DFT results

At the HSE06 hybrid DFT level, trigonal Ta2Ru (P-3m1) (remark: doubtful: it includes the strain energy of another functional's geometry) shows a formation energy from the elements of -0.4 eV/atom.

Experiment gives unstrained SnSe2 (P-3m1) a volume of 25.64 Å³/atom (diffraction). According to rev-vdW-DF2, 1T-tin diselenide ((0001)-plane biaxial strain: +3%) has a volume per atom of 27 Å^3/atom.

At the DFT (PBEsol) level, trigonal Y3AsS2 (P-3m1) shows a formation energy from the elements of -2.0 eV/atom.

According to r2SCAN meta-GGA, tetragonal CdSc2S4 (P-42m) (using the CdAl2S4 cell parameters) has an avg. NN distance rNN of 2.409 Å and a Sc-site bond length averaged over the 4 nearest neighbours of 2.398 Å.

According to r2SCAN meta-GGA, monoclinic HfZr2TiO8 (Pm) (remark: without LO-TO splitting) has a top zone-centre optical mode of 972 cm-1.

At the HSEsol+SOC level, monoclinic Y4HfZrN6 (C2/m) ((001) in-plane biaxial strain of -3.6%, no out-of-plane cell relaxation) shows a density of states within about 0.4 eV of the Fermi energy of 0.147 states/eV per atom, an energy relative to the unstrained structure of 61.12 meV per atom and an average in-plane normal stress (+ tensile, − compressive) of -22.43 GPa.

According to DFT (PBEsol), orthorhombic Mg2Zn2S3Te (Amm2) (-1.2% uniaxial strain parallel to [010]) (remark: without LO-TO splitting) has a top zone-centre optical mode of 385 cm-1.

According to PET-OMAD-S (machine-learned potential), HfSiC2 (Pmc21) (-3.6% biaxial strain in the (001) plane) has a volume per atom of 12 Å^3/atom.

In experiments on ZrS (P4/nmm), the volume is 19.88 Å³/atom (diffraction). At the DFT (PBEsol) level, rock-salt zirconium monosulfide shows a volume per atom of 17 Å^3/atom.

According to HSE12s, La4SnGe3 (Cm) (-1% biaxial strain in the (010) plane) has a volume per atom of 28 Å^3/atom.

At the HSE06 hybrid DFT level, Pt6Ge2S (P-62m) shows a computed E_gap of 0.0 eV.

At the DFT (PBEsol) level, rhombohedral InAl4AsSb4 (R3m) (-1.5% uniaxial strain parallel to [11-20]) shows a min. optical phonon freq. at Γ (imag. as negative) of 28.91 cm-1.

According to PET-OMat-S (machine-learned potential), TiVMo2O6 (R3) (+3.6% biaxial strain in the (0001) plane) has a volume per atom of 12 Å^3/atom.

According to optB88-vdW, Fr2Tl3InCl6 (Amm2) has a hole effective mass (harmonic mean over directions) of 0.730 mₑ.

According to HSE06 hybrid DFT, tetragonal BSi2As (I-42d) (pressurized to 3 GPa) has a computed direct gap Eg,dir of 0.571 eV.

At the r2SCAN meta-GGA level, MgSc2O4 (Cmce) (remark: doubtful) shows a hole effective mass (harmonic mean over directions) of 2.205 mₑ.

According to r2SCANh, monoclinic LiS2 (P21/c) has a computed direct gap Eg,dir of 1.382 eV.

In the lab, Ti3Cu4 (I4/mmm) shows a formation enthalpy of -68 kJ/mol (calorimetry). At the DFT (PBEsol) level, tetragonal Ti3Cu4 (I4/mmm) shows a formation energy from the elements of -0.1 eV/atom.

According to r2SCAN+D3(BJ)-ATM+SOC, monoclinic Sc6As3TeSe2 (C2/m) has a formation energy from the elements of -1.7 eV/atom.

According to RPA@r2SCAN, Li2GaBS4 (I-4) has a formation energy from the elements of -1.2 eV/atom.

At the PET-OMAD-S (machine-learned potential) level, Cs2MgI3Cl (Immm) shows a shear sound speed (polycrystalline) of 1.289 km s⁻¹ and a Debye temperature from elastic wave velocities of 125.4 K.

According to r2SCAN meta-GGA, GeO (P213) has a density of 5.109 g cm⁻³, an avg. NN distance rNN of 1.968 Å, a cell parameter a of 4.866 Å and a Ge-site bond length averaged over the 3 nearest neighbours of 1.968 Å.

According to HSE06 hybrid DFT, K2HgSnSe4 (I-42m) (+3% biaxial strain in the (001) plane, other dimensions held) has a computed direct gap Eg,dir of 2.440 eV, an energy relative to the unstrained structure of 6.834 meV per atom and an average in-plane normal stress (+ tensile, − compressive) of 1.140 GPa.

According to r2SCAN+D3(BJ), monoclinic HgPSeS2 (C2/m) has a min. optical phonon freq. at Γ (imag. as negative) of -59.07 cm-1.

At the SCAN level, tetragonal MgSc3Cu2 (P4/mmm) shows a formation energy from the elements of -0.3 eV/atom.

According to DFT-LDA, rhombohedral MgSnTe2 (R-3m) (pressurized to 1.5 GPa) has a density of states within about 0.2 eV of the Fermi energy of 0.045 states/eV per atom.

At the r2SCAN meta-GGA level, cubic Ba2ZrSnO6 (Fm-3m) (pressurized to 3 GPa) (remark: without LO-TO splitting) shows a top zone-centre optical mode of 798 cm-1.

At the DFT (PBEsol) level, tetragonal MoFe2ScN (P4/mmm) (remark: not the ground state) shows a shear sound speed (polycrystalline) of 3.143 km s⁻¹ and a Debye temperature from elastic wave velocities of 455.7 K.

According to PET-OMat-S (machine-learned potential), orthorhombic WRuCoNi (Pmmm) has a GH of 125.4 GPa, a Young's modulus E in the Hill approximation of 323.2 GPa, an isotropic Poisson ratio (VRH) of 0.289, a vL (polycrystal) of 5.664 km s⁻¹, a shear sound speed (polycrystalline) of 3.088 km s⁻¹ and a Debye temperature from elastic wave velocities of 439.4 K.

At the PET-MAD-S 1.6+D3(BJ) (machine-learned potential) level, In3GaN2As2 (Cm) (+0.5% biaxial strain in the (010) plane) shows a volume per atom of 20 Å^3/atom.

According to DFT (PBEsol), cubic LiScIrSb (F-43m) has an elastic stiffness c44 of 96.29 GPa, an isotropic Poisson ratio (VRH) of 0.279, a vL (polycrystal) of 4.882 km s⁻¹, a shear sound speed (polycrystalline) of 2.703 km s⁻¹ and a Debye temperature from elastic wave velocities of 354.4 K.

According to HISS+SOC, rhombohedral HfTeH2 (R3m) has a volume per atom of 14 Å^3/atom.